DFT results

1. CO<sub>4</sub>Pu in P6<sub>3</sub>/mmc, hexagonal: r2SCAN volume per atom 15 Å3/atom
2. Be<sub>2</sub>H<sub>8</sub>MgSr in P-3, trigonal: r2SCAN volume per atom 10 Å3/atom
3. CaRu<sub>2</sub>Sb<sub>3</sub> in Cmcm, orthorhombic: r2SCAN volume per atom 22 Å3/atom
4. GePt in C2/m, monoclinic: r2SCAN volume per atom 17 Å3/atom [measured: GePt (Pnma): volume = 16.08 Å³/atom (diffraction)]